DFT results

Compound; Symmetry; Case; Theory; Remark; Result; observed
RbAmO2F2; R-3m; (11-20) facet, 4.2 Å slab; HSE06 hybrid DFT; -; largest local spin magnetic moment μ_spin 3.441 μ_B; -
enargite-type Cu3PSe4; -; -; MS-B86bl; -; "computed largest energy gap near the Fermi level 0.284 eV; computed highest occupied to lowest unoccupied eigenvalue gap 0.284 eV"; band gap = 1.35 eV (optical band gap)
LiTl2SbCl6; C2/m; -; RS-DDH; -; "computed largest energy gap near the Fermi level 4.729 eV; computed highest occupied to lowest unoccupied eigenvalue gap 4.729 eV"; -
intermetallic SrMg3Cu8; P3m1; -; r2SCAN meta-GGA; -; "unit-cell edge length a 5.023 angstrom; c-axis lattice parameter 8.407 angstrom"; -
SrMnP; P4/nmm; Fe substituting for Mn, 1 in 8; r2SCAN meta-GGA; doubtful; "unit-cell edge length a 3.832 angstrom; c-axis lattice parameter 9.434 angstrom; mean dopant-site bond length (CN = 4) 2.295 angstrom; relative change in volume per atom 2.390 %"; -
Mn3Sn; P63/mmc; (10-10) surface, 4.6 Å film; PBEsol+SOC; doubtful; computed VBM–CBM gap 0.00 eV; -
AlN; Fm-3m; Cl substituting for N, 12.5% Cl; DFT-LDA; -; largest local spin magnetic moment μ_spin 0.000 μ_B; -
intermetallic Mg4Au3Ga; P4/mmm; zinc incorporated on the gallium sublattice (ZnGa), 1 out of 4; BEEF-vdW; doubtful: it includes the strain energy of another functional's geometry; substitution energy -0.05 eV; -
lanthanum tin selenide (La2SnSe5); Pbam; (100) facet, 4.0 Å slab; r²SCAN+SOC; -; EA 5.02 eV; -
platinum telluride (PtTe2); P-3m1; zinc incorporated on the platinum sublattice (ZnPt), 1 out of 9; HSE06 hybrid DFT; -; substitution energy 1.21 eV; -
intermetallic CaCu2Al2; I4/mmm; (100) facet, 6.2 Å slab; HSE06 hybrid DFT; doubtful: it includes the strain energy of another functional's geometry; surface energy γ 1.12 J/m2; -
Rb2TeCl2Br4; I4/m; -; SCAN+rVV10; -; electron band mass 0.47 m_0; -
potassium magnesium cadmium arsenide (KMg2Cd2As3); R-3m; -; DFT (PBEsol); -; "c44 20.10 GPa; νH 0.236; vL (polycrystal) 3.982 km s⁻¹; vt (polycrystal) 2.342 km s⁻¹; Debye characteristic temperature from elastic data 263.9 K"; -
InAl5As4Sb2; P3m1; -; revM11; doubtful; computed largest energy gap near the Fermi level 4.565 eV; -
Cu2CdSiS3Te; Cm; arsenic incorporated on the sulfur sublattice (AsS) (site 1 of 2), 1 out of 12; HSE06 hybrid DFT; -; "computed largest energy gap near the Fermi level 1.080 eV; computed highest occupied to lowest unoccupied eigenvalue gap 0.000 eV"; -
intermetallic MoRu2Co; P-6m2; (11-20) facet, 8.1 Å slab; r²SCAN+rVV10; -; net spin moment 0.67 μB per atom; -